First-principles data

Q: What does r2SCAN meta-GGA give for NaCl-type NdN?
A: The mean atomic volume is 17.1 Å3/atom.
In experiments on it, the volume is 16.90 Å³/atom (diffraction).

Task: estimate the r2SCAN meta-GGA result for Fe3Si [Fm-3m, no. 225].
Answer: mean atomic volume 11.1 Å3/atom
In experiments on Fe3Si (Fm-3m), the volume is 11.34 Å³/atom (diffraction).

Task: estimate the r2SCAN meta-GGA result for ZnBeGe2N4 [I-4].
Answer: mean atomic volume 10.2 Å3/atom

Q: What does r2SCAN+rVV10 give for LiTeI4 [Cccm]?
A: The mean atomic volume is 36.4 Å3/atom.

Task: estimate the r2SCAN+U result for inverse weberite MnFeF5·2H2O.
Answer: mean atomic volume 10.6 Å3/atom
In experiments on MnFeF5·2H2O (Imma), the volume is 10.67 Å³/atom (diffraction).

Task: estimate the r2SCAN+rVV10 result for VF5 [Pnma, no. 62].
Answer: mean atomic volume 13.0 Å3/atom
Experiment gives it a volume of 14.16 Å³/atom (diffraction).

Q: What does r2SCAN meta-GGA give for SnPdF6 [R-3, no. 148]?
A: The mean atomic volume is 14.1 Å3/atom.

Task: estimate the r2SCAN+rVV10 result for tetragonal BiOBr.
Answer: mean atomic volume 20.9 Å3/atom
In the lab, it shows a volume of 20.64 Å³/atom (diffraction).

Task: estimate the r2SCAN+rVV10 result for N2O4 [P-1, no. 2].
Answer: mean atomic volume 12.4 Å3/atom
Experiment gives N2O4 (P21/c) a volume of 13.54 Å³/atom (228 K, diffraction).

Q: What does r2SCAN+U give for V6SrO11 [Cmcm, no. 63]?
A: The mean atomic volume is 10.6 Å3/atom.
When V6SrO11 (P63/mmc) is measured, the volume is 10.70 Å³/atom (diffraction).

Q: What does r2SCAN+rVV10 give for GaTeCl [Pnnm, no. 58]?
A: The mean atomic volume is 28.7 Å3/atom.
As measured, GaTeCl (Pnnm) has a volume of 28.80 Å³/atom (diffraction).

Task: estimate the r2SCAN meta-GGA result for Zr5Sc2O13 [R3, no. 146].
Answer: mean atomic volume 11.5 Å3/atom